With r2SCAN+U, we obtain for Li3Fe5Mo2O10 (space group P-1) a volume of 9.8 Å³ per atom. Calculations on NaAs2F7 (space group Imm2) (gap: HSE06, wavelength: 589, thickness: 500) with r2SCAN+rVV10 with independent particles and HSE06's gap, where absorption reaches 1 per μm (remark: by direct transitions alone, 0.44 eV above the indirect gap) yield a photon energy at which absorption reaches 1 per μm of 6.84 eV. With HSE06, we obtain for MgBe2N2 (space group P-3m1) a calculated band gap of 5.40 eV. Calculations on AgNbMoO6 (space group Pnma) with r2SCAN+rVV10 yield a formation energy of -2.08 eV per atom. With r2SCAN, we obtain for orthorhombic Sc(OH)F2 (space group Pmc2_1) a density of 2.63 g/cm³, an energy above competing phases of 13 meV/atom and a cohesive energy of 5.42 eV/atom. Calculations on cubic ordered K0.25Na0.75H (space group Pm-3m) with r2SCAN yield a magnetic moment of 0.00 μB per atom. Calculations on CoNbF6 (space group Fm-3m) with PBE yield a formation energy of -2.57 eV per atom. With r2SCAN, we obtain for Li2SiF6 (space group P-31m) a shear modulus of 49 GPa and a Young's modulus of 120 GPa. Calculations on BaPb(CO3)2 (space group Pm) (gap: HSE06, wavelength: 589, thickness: 500) with an independent-particle absorption spectrum (r2SCAN+rVV10, shifted to HSE06's gap) yield a calculated height of the onset of absorption above the band gap of 0.74 eV, a spread of the onset of absorption between polarisations of 0.21 eV, an absorption coefficient at 589 nm of 0.00 per μm, a limiting solar efficiency of a film 500 nm thick of 0.0 % and a Abbe number of 41.4. With PBE, we obtain for cubic gadolinium palladium silicide GdPd7Si (space group F-43m) a formation energy of -0.53 eV per atom. With PBE, we obtain for lambda-MnO2 a largest atomic moment of 2.38 μB, a magnetisation of 0.00 T and a lead of parallel spins over the best other order of -28.6 meV per magnetic atom. In the lab, MnO2 (rutile, P42/mnm) shows an ordered moment of 2.34 μB (for Mn, neutron scattering). Calculations on MnMoO4 (space group F-43m) with PBE yield a calculated band gap of 1.79 eV.